ZnTiO3 (space group Cmc21) by HSE06 → calculated energy band gap 4.12 eV; vs observed: ZnTiO3 (R-3): band gap = 3.06 eV
rhombohedral HgCd4S2Se3 (space group R3m, No. 160), (11-20) surface, 6.4 Å film by HSE12 → calculated energy band gap 2.51 eV
triclinic Cd6Mg2TeSSe6 (space group P1, No. 1) by MVS → calculated energy band gap 2.28 eV
tetragonal ordered In0.4Al0.6Sb (space group I-4m2, No. 119), (100) surface, 4.5 Å film by MGGAC → calculated energy band gap 1.89 eV
monoclinic NpLi2Na2O5 (space group Cm, No. 8), (010) surface, 6.7 Å film by r²SCAN → calculated energy band gap 1.10 eV
hexagonal SrHOBr (space group P63mc, No. 186), (11-20) surface, 4.1 Å film by r2SCAN+D3(BJ) → calculated energy band gap 4.85 eV
monoclinic Sc10Sb5As3Se2 (space group Pm, No. 6) by r²SCAN → calculated energy band gap 0.00 eV
tetragonal Ir2Zr (space group I41/amd, No. 141), (001) surface, 6.2 Å film by HSE06 → calculated energy band gap 0.00 eV; vs observed: bulk Ir2Zr (Fd-3m): band gap = 0 eV (a metal, no gap)
MgZn2HgSTe3 (space group Pm) by TPSSh → calculated energy band gap 1.02 eV
Cd4SnGe3As8 (space group C2) by r²SCAN → calculated energy band gap 0.00 eV
rhombohedral AuBa3 (space group R-3m, No. 166), (11-20) surface, 13.8 Å film by GGA-PBEsol → calculated energy band gap 0.00 eV
Ba2LaO3 (space group Immm), (010) surface, 10.6 Å film by GGA-PBEsol → calculated energy band gap 0.00 eV
rhombohedral AlSr (space group R-3m, No. 166), (11-20) surface, 8.9 Å film by r²SCAN → calculated energy band gap 0.00 eV
monoclinic ordered Mg0.5Hg0.5S (space group Cm, No. 8) by GGA-PBEsol → calculated energy band gap 1.06 eV
tetragonal AgTiZr (space group P4/nmm, No. 129) by LDA → calculated energy band gap 0.00 eV
trigonal PdBaSbO6 (space group P312, No. 149), (11-20) surface, 7.9 Å film by PBEsol+DMFT → calculated energy band gap 0.00 eV
CuScO2, slab model of the (11-20) surface, about 10 Å thick, with In for the outermost Sc by HSEsol → calculated energy band gap 2.03 eV
monoclinic V2Sc2O7 (space group C2/m, No. 12), (010) surface, 4.4 Å film by HSE06 (remark: doubtful: the cells may differ in a second way, such as a distortion that only some of them made, so their differences needn't come from the stated change) → calculated energy band gap 2.15 eV
tetragonal NiPt2Co (space group I4/mmm, No. 139), (100) surface, 5.7 Å film by HSE06 → calculated energy band gap 0.00 eV
monoclinic ZrK2F6 (space group C2/c, No. 15), (110) surface, 11.3 Å film by r2SCAN+SOC → calculated energy band gap 6.58 eV
cubic SnCuPdSc (space group F-43m, No. 216), (110) surface, 4.5 Å film by GGA-PBEsol → calculated energy band gap 0.00 eV
rhombohedral In4PdPt2 (space group R-3m, No. 166), (10-11) surface, 3.6 Å film by HSE06 → calculated energy band gap 0.00 eV
trigonal Cu2CaSrP2 (space group P-3m1, No. 164) by HSE06 (remark: doubtful) → calculated energy band gap 0.41 eV
orthorhombic CrRuO4 (space group Cmmm, No. 65) by HSE06 (remark: doubtful) → calculated energy band gap 0.00 eV